Computed values

## Pb2GaVO6 (Pmm2)
PBEsol results
hole effective mass (harmonic mean over directions): 0.555 m_e

## Sr2TiSnO6 (I4/m), same cell size and shape as Sr2HfSnO6
PBE results
remark: doubtful
hole effective mass (harmonic mean over directions): 1.774 m_e

## MoSnSe4, sheet
PBE+SOC results
electronic DOS in a window of about ±0.2 eV centered on the Fermi energy: 0.576 states/eV per atom

## ordered AlP0.5As0.5 (R3m)
PBEsol results
bulk modulus: 79 GPa

## Ga5AlP6 (P3m1), (0001) in-plane biaxial strain of -0.5%
GLLB-SC results
calculated bandgap energy: 2.32 eV

## ordered Ga0.5Al0.5As (Pmc2_1)
RPBE results
remark: doubtful: it includes the strain energy of another functional's geometry
configurational energy (Cm ordering taken as zero): 0.502 meV/atom

## SnCdTe2 (R-3m)
PBEsol results
minimum optical phonon frequency ω_min at the Γ point (imaginary modes negative): 64.72 cm^-1

## LuV4Al8 (I4/mmm)
PBE results
unit-cell parameter a: 9.047 Å
length of lattice vector c: 5.237 Å

## ScTaO4 (Cmmm), (001) in-plane biaxial strain of -3.6%
PBE results
atomic volume: 11.6 A^3/atom

## tetragonal AgGaS2
vdW-DF2 results
calculated lowest direct band-gap energy E_dir: 0.593 eV
lab value: band gap 2.73 eV

## ordered AlSb0.25As0.75 (P-43m)
PBE results
hole effective mass (harmonic mean over directions): 0.192 m_e
polycrystalline shear modulus in the Voigt-Reuss-Hill approximation: 36.73 GPa
VRH Young's modulus: 91.94 GPa
elastic constant C11: 95.51 GPa
elastic constant C12: 44.75 GPa

## Cd4TeSe3 (P-43m)
PET-OMAD-S (machine-learned potential) results
atomic volume: 29.6 A^3/atom

## KScTi2O6 (Amm2), same cell size and shape as KScZr2O6
PBE results
electron effective mass m*: 2.32 m_e

## Fe (Im-3m), (001) in-plane biaxial strain of +1.6%
WC results
calculated bandgap energy: 0.00 eV
lab value: unstrained Fe (Im-3m): band gap 0 eV (a metal, no gap)

## rhombohedral GeTe
r²SCAN results
atomic volume: 28.0 A^3/atom
lab value: GeTe (Fm-3m): volume 27.16 Å³/atom (diffraction)

## MgZnAl4O8 (F-43m)
PBE results
remark: doubtful
hole effective mass (harmonic mean over directions): 1.078 m_e